First-principles data

HSE06 predicts that Pb_Li in LiBaBO3 in P21/c, #14 (1 in 4) has a calculated largest eigenvalue gap in the neighborhood of the Fermi level of 2.682 eV, a calculated energy gap between occupied and unoccupied states of 1.554 eV, a total spin moment per cell of 1 Bohr magnetons and a maximum spin magnetic moment on a single atom of 0.144 Bohr magnetons.
r²SCAN gives AgAlSnTe4 in I-4, #82 a calculated largest eigenvalue gap in the neighborhood of the Fermi level of 0.919 eV and a calculated energy gap between occupied and unoccupied states of 0.919 eV.
HSE06 gives V_O^× (site 2 of 4) in HfGe3O8 in P2/m, #10 (48-atom cell) a calculated largest eigenvalue gap in the neighborhood of the Fermi level of 2.018 eV and a calculated energy gap between occupied and unoccupied states of 2.018 eV.
r2SCAN0 gives RaGa2SiSe6 in P1, #1 a calculated largest eigenvalue gap in the neighborhood of the Fermi level of 4.299 eV and a calculated energy gap between occupied and unoccupied states of 4.299 eV.
HSE06 gives P_As (next to 3 Al and 1 In) in In2Al4As3Sb3 in P1, #1 (1 in 6) a calculated largest eigenvalue gap in the neighborhood of the Fermi level of 1.033 eV and a calculated energy gap between occupied and unoccupied states of 1.033 eV.
HSE06 gives N_O (2-fold site) in SrBi2TiO6 in R3, #146 (16.7% N) a calculated largest eigenvalue gap in the neighborhood of the Fermi level of 2.438 eV and a calculated energy gap between occupied and unoccupied states of 0.000 eV.
mBEEF predicts that HfZrGe2O8 in Pm, #6 has a calculated largest eigenvalue gap in the neighborhood of the Fermi level of 2.634 eV and a calculated energy gap between occupied and unoccupied states of 2.634 eV.
HSE06 predicts that Ta_W in WO3 in P212121, #19 (1 in 8) (remark: doubtful: the cell isn't fully relaxed) has a calculated largest eigenvalue gap in the neighborhood of the Fermi level of 2.811 eV and a calculated energy gap between occupied and unoccupied states of 0.000 eV. When undoped WO3 (phase not stated) is measured, the band gap is 2.8 eV (indirect, approximate).
mBEEF predicts that Ir_Sb (3-fold site) in orthorhombic Sb2S3 (1 in 24) has a calculated largest eigenvalue gap in the neighborhood of the Fermi level of 1.218 eV and a calculated energy gap between occupied and unoccupied states of 1.218 eV. Experiment gives undoped Sb2S3 (Pnma) a band gap of 1.7 eV (0 K).
LDA gives Sr3As2 in P-3m1, #164 a calculated largest eigenvalue gap in the neighborhood of the Fermi level of 0.670 eV and a calculated energy gap between occupied and unoccupied states of 0.670 eV.
PBE0@PBE predicts that Se_Te^× (site 1 of 4) in a sheet of BiSbTe2Se (20-atom cell) has a calculated largest eigenvalue gap in the neighborhood of the Fermi level of 1.765 eV and a calculated energy gap between occupied and unoccupied states of 1.765 eV.
MN12-SX gives 2H-ScCuO2 in P63/mmc a calculated largest eigenvalue gap in the neighborhood of the Fermi level of 3.720 eV and a calculated energy gap between occupied and unoccupied states of 3.720 eV. In the lab, ScCuO2 (phase not stated) shows a band gap of 3.5 eV.
HSE06 gives Cl_Se (site 3 of 4) in MgPb2Se3 in P-3m1, #164 (1 in 18) a calculated largest eigenvalue gap in the neighborhood of the Fermi level of 0.468 eV and a calculated energy gap between occupied and unoccupied states of 0.000 eV.
HISS gives Co_Fe in eldfellite (NaFeS2O8) (1 in 4) (remark: not the ground state) a calculated largest eigenvalue gap in the neighborhood of the Fermi level of 3.220 eV, a calculated energy gap between occupied and unoccupied states of 3.220 eV, a total spin moment per cell of 19 Bohr magnetons and a maximum spin magnetic moment on a single atom of 4.286 Bohr magnetons.
HSE06 gives MgZn3SeTe3 in Cm a calculated largest eigenvalue gap in the neighborhood of the Fermi level of 1.943 eV and a calculated energy gap between occupied and unoccupied states of 1.943 eV.
SCAN0 predicts that Hg_Cd^× (site 3 of 5) in Cd5Hg2Se7 in P1, #1 (28-atom cell) has a calculated largest eigenvalue gap in the neighborhood of the Fermi level of 1.519 eV and a calculated energy gap between occupied and unoccupied states of 1.519 eV.
HSE06 predicts that P_In^× (site 2 of 3) in In2AlP3 in C222, #21 (48-atom cell) has a calculated largest eigenvalue gap in the neighborhood of the Fermi level of 1.170 eV and a calculated energy gap between occupied and unoccupied states of 0.811 eV.
HSEsol predicts that BaGe2P2 in P42mc has a calculated largest eigenvalue gap in the neighborhood of the Fermi level of 1.143 eV and a calculated energy gap between occupied and unoccupied states of 1.143 eV.
HSE06 predicts that MgCd3Zn2O6 in Cm has a calculated largest eigenvalue gap in the neighborhood of the Fermi level of 1.817 eV and a calculated energy gap between occupied and unoccupied states of 1.817 eV.
HSE06+D3(BJ) predicts that Sn3Ge2S5Se5 in P1, #1 has a calculated largest eigenvalue gap in the neighborhood of the Fermi level of 1.043 eV and a calculated energy gap between occupied and unoccupied states of 1.043 eV.
r2SCAN+D3(BJ)-ATM predicts that AgRhF4 in P21/c, #14 has a calculated largest eigenvalue gap in the neighborhood of the Fermi level of 0.851 eV and a calculated energy gap between occupied and unoccupied states of 0.851 eV.
HSE06 predicts that Cr_Sn in La2Sn2O7 pyrochlore (1 in 8) has a calculated largest eigenvalue gap in the neighborhood of the Fermi level of 2.681 eV, a calculated energy gap between occupied and unoccupied states of 2.681 eV, a total spin moment per cell of 2 Bohr magnetons and a maximum spin magnetic moment on a single atom of 1.857 Bohr magnetons. Experiment gives undoped La2Sn2O7 (cubic, Fd-3m) an optical gap of 3.93 eV (hydrothermal powder, 13 nm crystallites, from absorption edge, UV-vis diffuse reflectance).
sX-LDA gives a free-standing 2D crystal of Hf2TiS5Se a calculated largest eigenvalue gap in the neighborhood of the Fermi level of 1.127 eV and a calculated energy gap between occupied and unoccupied states of 1.127 eV.
evGW0@r2SCAN gives Cl_Br (site 1 of 3) in K2TeBr6 in P21/c, #14 (4.17% Cl) a calculated largest eigenvalue gap in the neighborhood of the Fermi level of 4.282 eV and a calculated energy gap between occupied and unoccupied states of 4.282 eV. Experiment gives undoped K2TeBr6 (P21/c) an optical gap of 2.17 eV (optical).
HSE06 predicts that a neutral Si vacancy in HfGeSi2O8 in Immm (48-atom cell) has a calculated largest eigenvalue gap in the neighborhood of the Fermi level of 2.639 eV, a calculated energy gap between occupied and unoccupied states of 0.195 eV and a maximum spin magnetic moment on a single atom of 0.682 Bohr magnetons.
HSE06 gives Zn_Be^× (site 1 of 2) in Be2HgZnS4 in Cm, #8 (32-atom cell) a calculated largest eigenvalue gap in the neighborhood of the Fermi level of 2.784 eV and a calculated energy gap between occupied and unoccupied states of 2.784 eV.
r2SCAN+rVV10 predicts that Cs2LiPO4 in Cmc21 has a calculated largest eigenvalue gap in the neighborhood of the Fermi level of 5.279 eV and a calculated energy gap between occupied and unoccupied states of 5.279 eV.
HSE06+D3(BJ) predicts that In_Zn in ZnSbI in C2/c, #15 (1 in 10) has a calculated largest eigenvalue gap in the neighborhood of the Fermi level of 0.576 eV and a calculated energy gap between occupied and unoccupied states of 0.000 eV.
HSE06 gives N substituting for O (next to 1 Al and 1 Mo) in Sr3Al2MoO9 in P-3m1 (3.7% N) a calculated largest eigenvalue gap in the neighborhood of the Fermi level of 2.429 eV, a calculated energy gap between occupied and unoccupied states of 0.000 eV, a total spin moment per cell of 1 Bohr magnetons and a maximum spin magnetic moment on a single atom of 0.125 Bohr magnetons.
r²SCAN gives Cd_Al (site 1 of 3) in In2Ga3Al3N8 in R3m, #160 (11.1% Cd) a calculated largest eigenvalue gap in the neighborhood of the Fermi level of 1.631 eV and a calculated energy gap between occupied and unoccupied states of 0.000 eV.
HSE06 gives V_N^× (site 3 of 6) in Sc4In3AlN8 in Pmm2, #25 (32-atom cell) (remark: doubtful) a calculated largest eigenvalue gap in the neighborhood of the Fermi level of 0.614 eV, a total spin moment per cell of 0.500 Bohr magnetons and a maximum spin magnetic moment on a single atom of 0.070 Bohr magnetons.
HSE06 gives In_Pb in PbB4O7 in Pmn21, #31 (1 in 4) a calculated largest eigenvalue gap in the neighborhood of the Fermi level of 1.911 eV, a calculated energy gap between occupied and unoccupied states of 1.372 eV, a total spin moment per cell of 1 Bohr magnetons and a maximum spin magnetic moment on a single atom of 0.288 Bohr magnetons.